Computed values

Within LDA, Cu3Au-type HfIr$_{3}$ is found to have a volume of 15 Å³ per atom. As measured, HfIr3 (Pm-3m) has a volume of 15.13 Å³/atom (diffraction).